formula & space group & case & experimental value & method & remark & calculated electronic band gap [eV] \\
\hline
MgZnCdSe$_{2}$Te & P1 & - & - & sX-LDA & - & 1.8 \\
SiBr$_{4}$ & I$\bar{4}$2m & - & - & rev-vdW-DF2 & - & 3.8 \\
Rb2AcBiS4 & P2/m & at 4 GPa & - & mTASK & - & 3.1 \\
w-AlN & - & - & band gap = 6.2 eV (adamantine, 300 K) & HSE06 hybrid DFT & - & 5.6 \\
AgHg2GaTe4 & I-42m & +2.4% biaxial strain in the (001) plane, other dimensions held & - & HSE06 hybrid DFT & - & 0.4 \\
Cu$_{2}$SbAsS$_{8}$ & C2 & on the lattice of Cu2SbPS8 & - & DD-r²SCANH & - & 1.8 \\
HfNbAg & P4/nmm & - & - & HSE06 hybrid DFT & - & 0.0 \\
CaInGeH & P3m1 & - & - & LDA (VWN) & - & 0.4 \\
4H-SnS$_{2}$ & P6$_{3}$mc & -1% biaxial strain in the (0001) plane & unstrained SnS2 (4-layer polytype, P63mc): band gap = 2.22 eV (optical absorption) & HSE06+D3(BJ) & - & 2.2 \\
AuIn$_{4}$AlTe$_{8}$ & P$\bar{4}$2m & on the lattice of AgIn4AlTe8 & - & r2SCAN meta-GGA & - & 0.6 \\
La$_{2}$Zn$_{2}$PSbO$_{2}$ & P4mm & +3% uniaxial strain along [100], other dimensions held & - & HSE06 hybrid DFT & - & 0.6 \\
Pd$_{3}$Nb$_{2}$O$_{8}$ & P$\bar{1}$ & on the lattice of Cu3Nb2O8 & - & HSE06 hybrid DFT & doubtful & 1.5 \\